Q: What does PET-OMAD-S (machine-learned potential) give for RhO2 (No. 136)?
A: The volume is 10 Å³/atom.

In the lab, BaB6 (Pm-3m) shows a volume of 11.11 Å³/atom (diffraction).
Q: What does DFT (r2SCAN) give for BaB6 (Pm-3m)?
A: The volume is 11 Å³/atom.

Q: What does LAK give for FeSi-type AlPt?
A: The volume is 15 Å³/atom.

Measurements on AgCl (Fm-3m) find a volume of 21.33 Å³/atom (diffraction).
Task: estimate the PBE+D3(BJ) result for rock-salt AgCl (No. 225).
Answer: volume 21 Å³/atom